Calculated properties

When NbSe2 (P63/mmc) is measured, the work function is 5.9 eV. DFT (LDA) predicts that a sheet of NbSe2 (P63/mmc) (3 layers) has a vacuum work function of 5.9 eV. WC gives neutral Va(As) (site 2 of 2) in Ga3PAs2 (P3m1, #156) (simulation box of 24 atoms) (remark: doubtful) a total magnetization of the cell of 0.488 μ_B and a largest single-site spin moment (m_max) of 0.039 μ_B. In the lab, bulk Ag2F (P-3m1) shows a band gap of 0 eV (a metal, no gap). DFT (PBE) gives the (10-10) facet of silver subfluoride (Ag2F) (P-3m1, #164) (d_slab = 5.1 Å) a calculated electronic band gap of 0.0 eV. r2SCAN+rVV10 predicts that InHg2AgY4 (R-3m, #166) has an average DOS within approximately ±0.2 eV of the Fermi level of 0.745 states/eV per atom. DFT (LDA) gives the (001) surface of RhCo2 (Immm) (15.4 Å film) a calculated electronic band gap of 0.0 eV. DFT (PBEsol) gives Cs2Pd3S4 (Fmmm) a calculated electronic band gap of 1.3 eV. DFT (PBEsol) predicts that the (100) surface of Ga2Al3PAs4 (I-4m2) (4.0 Å film) has a mean nearest-neighbor separation of 2.372 Å, a film thickness (nucleus to nucleus) of 2.737 Å and a minimum nearest-neighbour distance of 2.288 Å. PBE+D3(BJ) predicts that the cristobalite-type AlPO4 (1 0 0) surface (I-4, #82) (d_slab = 10.2 Å) (remark: doubtful: it includes the strain energy of another functional's geometry) has a surface energy of 1.2 J m-2. DFT (PBE) gives Fe substituting for Ga (next to 3 P and 1 Sb) in Ga5P2As2Sb (Cm) (1 in 15) a cell parameter a of 6.982 Å, a b-axis length of 4.032 Å, a lattice parameter c of 16.81 Å, an average bond length at the dopant site (4 nearest neighbors) of 2.410 Å and a ΔV_atom/V_atom of -1.334 %. DFT (PBEsol) predicts that the (010) surface of InGa4PSb4 (Cm) (4.3 Å film) has a mean nearest-neighbor separation of 2.509 Å, a film thickness (nucleus to nucleus) of 3.031 Å and a minimum nearest-neighbour distance of 2.290 Å. WC gives GaAl5Sb6 (Cm, #8) a calculated largest Eg near the Fermi energy of 0.897 eV and a calculated HOMO-LUMO gap of 0.897 eV. hybrid DFT (HSE06) predicts that the (11-20) surface of Al2PSb (R3m) (10.3 Å film) has an electron affinity (EA) of 4.4 eV. DFT (LDA) gives In2Al3As4Sb (R3m) (remark: doubtful: the gap is so narrow that the bands may be inverted) an effective mass of electrons of 0.04 m0. PW91 gives the AuRb (1 1 0) surface (Pm-3m, #221) (d_slab = 17.8 Å) (remark: doubtful: it includes the strain energy of another functional's geometry) a surface energy of 0.1 J m-2. rev-vdW-DF2 gives VMo3S7Se (P3m1, #156) an E_form of -1.0 eV per atom. DFT (PBEsol) gives TiZrSeS3 (Amm2, #38) a calculated electronic band gap of 0.0 eV. DFT (PBE) gives N(C) (next to 1 Al and 3 V) in VAlC2 (P6_3mc, #186) (6.25% N-doped) (remark: doubtful) a calculated largest Eg near the Fermi energy of 0.446 eV. PBE+D3(BJ) predicts that Fe substituting for W in W2MoNbS8 (P-6m2) (1 in 6) has an average DOS within approximately ±0.4 eV of the Fermi level of 0.323 states/eV per atom, a spin polarization near the Fermi level of 25.17 %, a total magnetization of the cell of 1.683 μ_B and a largest single-site spin moment (m_max) of 1.220 μ_B. DFT (PBEsol) predicts that the Zn2Cd2MgTe5 (0 1 0) surface (Imm2, #44) (d_slab = 4.5 Å) has an ionization energy of 5.4 eV. LAK predicts that a neutral Cu vacancy in KCu4S3 (P4/mmm) (32-atom cell, from the pure elements) (remark: doubtful: it includes the strain energy of another functional's geometry) has an E_f of 0.2 eV. r2SCAN+D3(BJ) predicts that SnSSe (P2_1/m, #11) has a calculated min. direct gap of 1.175 eV. DFT (PBEsol) predicts that neutral Va(Ga) (site 3 of 3) in AlGa3In4N8 (Cm, #8) (simulation box of 32 atoms) has a mean outward relaxation of the nearest neighbours around the defect of 0.263 Å and a max. displacement of host atoms of 0.337 Å. MACE-MPA-0 (machine-learned potential) gives In substituting for Sn in α-PbO2-type SnO2 (Pbcn) (1 in 8) a ΔE_sub of 1.3 eV. DFT (PBEsol) predicts that neutral Al(i) in ordered MgAl0.5In0.5 (P2/m, #10) (32-atom host supercell, chemical potentials taken from the elemental phases) (remark: doubtful) has an E_f of 1.1 eV.